Computed values

Formula; Symmetry; System; measured; Theory; Mean atomic volume [A^3/atom]
TiTaAl2; Pmmm, #47; -; -; DFT (PBE); 16.5
Si2GeSn; P-4m2, #115; -; -; r2SCAN meta-GGA; 24.2
SiGe; Pmna, #53; -; -; MS2; 21.4
AuAlBr4; R-3m, #166; -; -; DFT-LDA; 23.8
rhombohedral barium titanium oxide; R3m, #160; +2% biaxial strain in the (0001) plane; unstrained BaTiO3 (R3m): volume 12.83 Å³/atom (diffraction); WC; 13.2
B1-MoN; Fm-3m; -; MoN (P63mc): volume 10.01 Å³/atom (diffraction); r2SCAN+D3(BJ); 10.0
HfSSe; P3m1; -1% uniaxial strain along [11-20]; -; PBE+D3(BJ); 22.7
As2SeTe2; C2/m, #12; -; -; PBE+D3(BJ); 25.5